{"formula": "NbMoN2", "sg": "P-3m1", "case": "on the lattice of VMoN2", "xc": "DFT (r2SCAN)", "theoretical band gap [eV]": 0.00}
{"formula": "SnCuO2", "sg": "P4mm", "xc": "RPBE", "average DOS within approximately ±0.2 eV of the Fermi level [states/eV per atom]": 0.479, "Fermi velocity averaged over the Fermi surface [10⁵ m/s]": 3.104}
{"formula": "Ti5Nb2NiSi8", "sg": "Pm", "xc": "DFT (PBEsol)", "E_f [eV/atom]": -0.69}
{"formula": "zinc sulfate", "sg": "F-43m", "case": "external pressure of 3 GPa", "xc": "DFT (PBEsol)", "CBM effective mass [m₀]": 0.52}
{"formula": "Ca2OsKO6", "sg": "Fm-3m", "xc": "MACE-MPA-0 (machine-learned potential)", "cell volume per atom [Å^3/atom]": 15.3}
{"formula": "As3Sb", "sg": "Pm", "xc": "DFT (PBEsol)", "cell volume per atom [Å^3/atom]": 23.3}
{"formula": "Al2InP3", "sg": "Cmc21", "case": "(001)-plane biaxial strain: -2.25%", "xc": "GFN1-xTB (tight binding)", "E_strain [meV/atom]": 10.93, "avg. in-plane stress (+ = tension) [GPa]": -3.509}
{"formula": "yttrium niobate", "sg": "P2/c", "xc": "MACE-MPA-0 (machine-learned potential)", "E_f [eV/atom]": -3.27}
{"formula": "trigonal tellurium", "xc": "DFT (r2SCAN)", "theoretical minimum direct band gap [eV]": 0.529, "experimental value": "band gap 0.33 eV (hexagonal)"}
{"formula": "GeSi2N4", "sg": "R3m", "xc": "DFT (LDA)", "average high-frequency dielectric constant": 5.841}
{"formula": "LiCoSc2", "sg": "Fm-3m", "xc": "SevenNet-0 (machine-learned potential)", "longitudinal sound speed in the polycrystalline material [km/s]": 4.890, "transverse sound velocity v_t of the polycrystalline aggregate [km/s]": 2.069, "Debye temperature (elastic) [K]": 271.4}
{"formula": "NbRu2TiO8", "sg": "Cmmm", "xc": "PET-OMat-S (machine-learned potential)", "G_VRH [GPa]": 82.91, "aggregate Young's modulus Y (VRH) [GPa]": 220.3, "VRH Poisson's ratio": 0.329, "longitudinal sound speed in the polycrystalline material [km/s]": 7.469, "transverse sound velocity v_t of the polycrystalline aggregate [km/s]": 3.775, "Debye temperature (elastic) [K]": 563.1}
{"formula": "Al4TeSe2S", "sg": "P3m1", "xc": "DFT (LDA)", "theoretical band gap [eV]": 0.60}
{"formula": "chalcopyrite silver gallium selenide", "sg": "I-42d", "xc": "DFT (LDA)", "theoretical band gap [eV]": 0.26, "experimental value": "band gap 1.8 eV (powder, optical band gap)"}
{"formula": "Pt2Hf2SSe7", "sg": "P3m1", "xc": "DFT (LDA)", "average DOS within approximately ±0.4 eV of the Fermi level [states/eV per atom]": 0.162}
{"formula": "PdBeF6", "sg": "R-3", "case": "(0001)-plane biaxial strain: -1.2%", "xc": "DFT (PBE)", "strain perpendicular to the (0001) plane [%]": 0.762}